DFT results

compound & space group & system & experiment & method & volume [Å³/atom] \\
\hline
ordered Hf0.5Ti0.5MoSi2 & Pm & - & - & PBE & 15 \\
LuGaO3 & P63/mmc & - & - & PBE & 12 \\
Nb2O5 (niobium(V) oxide) & Pmm2 & - & Nb2O5 (C2/c): volume = 11.91 Å³/atom (diffraction) & PBEsol & 12 \\
RuO4 & C2/c & at 2 GPa & - & PET-OMat-S+D3(BJ) (machine-learned potential) & 14 \\